Simulation summary

We ran PBEsol on a neutral vacant rubidium site (VRb) in B1 rubidium fluoride (32-atom supercell) and found that its net spin moment of the cell is 0.999 μB and its largest spin moment on one atom is 0.075 μB.
Experiment gives Cd0.25Zn0.75S (alloy, P63mc) a band gap of 3.2 eV (film, optical absorption). We ran PBE on CdZn3S4 (P3m1) and found that its calculated widest gap near the Fermi level is 1.395 eV and its calculated gap between filled and empty levels is 1.395 eV.
When neutral antisite hafnium on the titanium sublattice (HfTi) (site 1 of 2) in monoclinic HfTi2ZrS8 (P2/m) (24-atom supercell) is calculated with LDA, the calculated gap between filled and empty levels is 0.000 eV.
When h-TiAl2(010) (12.1 Å thick) is calculated with WC, the calculated band gap is 0.0 eV.
When neutral lithium in an interstitial position (Li(i)) in CuPt-ordered In2PAs (R3m) (28-atom supercell) is calculated with r2SCAN, the largest shift of a host atom is 0.072 Å.
We ran PBEsol on a neutral vacant titanium site (VTi) in triclinic Hf3ZrTi2N6 (P-1) (24-atom supercell) and found that its density of states within about 0.4 eV of the Fermi level is 0.297 states/eV per atom.
Experiment gives ZrO2 (Pca21) a volume of 11.28 Å³/atom (diffraction). When orthorhombic zirconium dioxide (Pca21) is calculated with PBEsol, the volume is 11 Å³/atom.
We ran PBEsol on the (100) surface of Bi2OSe2 (P4/nmm) (8.1 Å film) and found that its surface energy is 0.4 J/m2.